First-principles data

Compound & Symmetry & Case & measured & Theory & Remark & Result \\
\hline
Si$_{7}$C$_{9}$ & Pmm2, no. 25 & external pressure of 1.5 GPa & - & r²SCAN+rVV10 & - & cell length a 6.120 angstrom; b 6.277 angstrom; c 5.328 angstrom; crystallographic density D$_{x}$ 2.472 g cm⁻³; mean nearest-neighbour distance 1.682 angstrom; shortest C–neighbor distance in the first coordination shell 1.503 angstrom \\
BaMg$_{2}$P$_{2}$ & P$\bar{3}$m1, no. 164 & +0.75% biaxial strain parallel to (0001) & - & GW (G0W0@PBEsol) & - & theoretical energy gap 1.83 eV \\
Ba$_{3}$HfTi$_{2}$O$_{9}$ & Cm, no. 8 & -2.25% biaxial strain parallel to (001) & - & DFT (PBEsol) & - & E(ε) − E(0) 15.56 meV atom⁻¹; average in-plane stress (tensile positive) -8.639 GPa \\
GaAs & Pa$\bar{3}$, no. 205 & in the unit cell of InAs & unstrained GaAs (F-43m): bulk modulus = 76.9 GPa (extrapolated to 0 K) & DFT (PBEsol) & - & bulk modulus B$_{0}$ 20 GPa \\
scheelite-type NaReO$_{4}$ & - & - & - & DFT (PBEsol) & - & average volume per atom 13.9 Å³/atom \\
BiTeI & - & 2D sheet, strained +0.75% along both in-plane axes & - & PET-OMAD-S (machine-learned potential) & without LO-TO splitting & highest Γ-point phonon frequency 146 cm⁻¹ \\
MnFe$_{2}$Ni$_{9}$ & Cmmm, no. 65 & - & - & PET-OMat-S (machine-learned potential) & without LO-TO splitting & highest Γ-point phonon frequency 285 cm⁻¹ \\
ordered CdTe$_{0.75}$Se$_{0.25}$ & Pm$\bar{3}$m, no. 221 & - & - & DFT (PBEsol) & - & density of states N(E) averaged over approximately E$_{F}$ ± 0.2 eV 0.384 states/eV per atom; Hill-averaged shear modulus G$_{H}$ 24.02 GPa; Young's modulus E in the Hill approximation 63.48 GPa; C11 108.8 GPa; C12 34.53 GPa; C44 17.82 GPa \\
Al$_{4}$HfZrC$_{5}$ & R3m, no. 160 & -1.6% biaxial strain parallel to (0001) & - & DFT (PBE) & - & theoretical energy gap 0.00 eV \\
MnPtPd$_{2}$Fe$_{4}$ & Pmmm, no. 47 & - & - & MACE-MPA-0 (machine-learned potential) & - & wavenumber of the lowest-lying optical phonon at the Brillouin zone centre (negative if imaginary) 91.94 cm⁻¹ \\
GeSSe & - & 2D sheet & - & r2SCAN meta-GGA & doubtful & m$_{e}$* 0.26 m0 \\
ZnLa$_{2}$P$_{2}$Te & P$\bar{6}$m2, no. 187 & - & - & optB88-vdW & - & average volume per atom 33.7 Å³/atom \\
TaTiO$_{4}$ & Cmmm, no. 65 & +0.75% biaxial strain parallel to (100) & - & DFT (PBE) & - & average volume per atom 11.6 Å³/atom \\
hexagonal CdSe & - & - & a = 4.3, c = 7.007 Å (wurtzite), density = 5.74 g/cm³ (300 K) & DFT (PBEsol) & - & cell length a 4.302 angstrom; c 7.021 angstrom; crystallographic density D$_{x}$ 5.648 g cm⁻³; mean nearest-neighbour distance 2.633 angstrom \\
L12 FeNi$_{3}$ & - & - & saturation moment per atom = 1.183 μB (magnetic induction) & DFT-LDA & - & net magnetization 1.15 μ_B/atom \\
PbSrHfZrO$_{6}$ & F$\bar{4}$3m, no. 216 & - & - & SevenNet-0 (machine-learned potential) & - & average volume per atom 14.6 Å³/atom \\